r2SCAN+SOC gives TaPd₃ (Pmmn, #59) an E_form of -0.48 eV atom⁻¹. In experiments on TaPd3 (I4/mmm), the formation enthalpy is -144.4 kJ/mol (direct synthesis calorimetry at 1473 K).

hybrid DFT (HSE06) predicts that Hf5Sb4 (I4/m) (remark: doubtful: it includes the strain energy of another functional's geometry) has an E_form of -0.50 eV atom⁻¹.

hybrid DFT (HSE06) predicts that MgHfZrPd (P4mm, #99) (remark: doubtful: it includes the strain energy of another functional's geometry) has an E_form of -0.47 eV atom⁻¹.

N12 predicts that AgCuAl₂Te₄ (I4̄2m, #121) (remark: doubtful: it includes the strain energy of another functional's geometry) has an E_form of -0.23 eV atom⁻¹.

WC gives ZnIn4P4S (R3m) (remark: doubtful: it includes the strain energy of another functional's geometry) an E_form of -0.27 eV atom⁻¹.

PET-MAD-S 1.6 (machine-learned potential) predicts that Ti₁₀TaNbSb₄ (I4̄2m, #121) has an E_form of -0.43 eV atom⁻¹.

rev-vdW-DF2 gives Ga₄Ge₄TeS₃ (Pm, #6) an E_form of -0.38 eV atom⁻¹.

DFT (r2SCAN) gives double perovskite Ca₂AlNbO₆ an E_form of -3.29 eV atom⁻¹.